C4H12As10S8 (P-1), under 2 GPa by HSE06+D3 => volume 16 Å³/atom
Sr2Ni3O5 (Cmmm) by PET-OMat-S (machine-learned potential) => volume 13 Å³/atom
NbCoNiAl (F-43m), biaxially strained by -0.5% in the (001) plane by PBEsol => volume 13 Å³/atom
La3Mg4Y (P4/mmm) by SevenNet-l3i5 (machine-learned potential) => volume 30 Å³/atom
Mg2RuH6 (Fm-3m), at 3 GPa by WC => volume 8 Å³/atom
c-boron nitride, biaxially strained by +1% in the (111) plane by GFN1-xTB (tight binding) => volume 6 Å³/atom; vs experiment: unstrained BN (F-43m): volume 5.91 Å³/atom (diffraction)
Fe5GaSn2 (P4/mmm) by SevenNet-0 (machine-learned potential) => volume 14 Å³/atom
ScB3N4 (P-43m), P-43m ordering by SCAN => volume 8 Å³/atom
C7H7IN2S (P-1), under 2 GPa by HSE06+D3 => volume 11 Å³/atom
PtNO2F6 (Cmmm), -1.6% [010] uniaxial strain by r²SCAN+D3(BJ) => volume 12 Å³/atom
K2NiF4-type Ca2GeO4 (I4/mmm), +1.5% biaxial strain in the (100) plane by PBEsol => volume 12 Å³/atom; vs experiment: unstrained Ca2GeO4 (Pnma): volume 14.46 Å³/atom (295 K, diffraction)
Ti5NbIr6 (Immm) by BEEF-vdW => volume 15 Å³/atom
Co3Al3Si (R-3m) by r2SCAN => volume 12 Å³/atom
Mg2RuPdZn (Imm2) by PBEsol => volume 17 Å³/atom
Nb2NiAs (P21/m) by r2SCAN => volume 15 Å³/atom
HfCuGe (P6_3/mmc) by PBEsol => volume 16 Å³/atom